AuGa2 (Fm-3m) / DFT-r2SCAN / bulk elastic modulus 88 GPa
B1 lead selenide / optB86b-vdW / elastic stiffness constant C33 134 GPa / elastic stiffness constant C44 16.5 GPa / elastic stiffness constant C66 16.5 GPa [measured: C44 15.91 GPa (298 K)]
iron orthosilicate (#62) / PBE+U / isotropic modulus of rigidity 31.9 GPa / isotropic modulus of elasticity E 87.8 GPa / ν (polycrystalline) 0.377 / elastic stiffness constant C11 150 GPa / elastic stiffness constant C12 83.9 GPa / elastic stiffness constant C13 77.8 GPa [measured: shear modulus 50.7 GPa (fayalite (olivine), single crystal, 298 K, isotropic average from recommended single-crystal moduli), Young's modulus 141 GPa (296 K, from the bulk modulus and Poisson's ratio measured by Chung), Poisson's ratio 0.336 (300 K, isotropic aggregate average, from elastic constants)]
rocksalt magnesium sulfide / PBE0 / isotropic modulus of rigidity 56.0 GPa / isotropic modulus of elasticity E 136 GPa / ν (polycrystalline) 0.215 / elastic stiffness constant C11 150 GPa / elastic stiffness constant C12 44.6 GPa / elastic stiffness constant C13 44.6 GPa